Computed values

formula, symmetry, case, theory, result, observed
ThReB4, Cmmm, (131) face, r2SCAN+rVV10, work function Φ 3.9 eV, -
thenardite (Na2SO4), -, -, r2SCAN, formation energy per atom -2.0 eV/atom, formation enthalpy = -1387 kJ/mol (thenardite)
Gd3AuO6, P-1, -, r2SCAN, cell volume per atom 14 Å³/atom, volume = 14.15 Å³/atom (diffraction)
Ruddlesden-Popper Ba2ZrO4, -, (001) face, r2SCAN, H2O adsorption energy (r2SCAN) -0.98 eV, -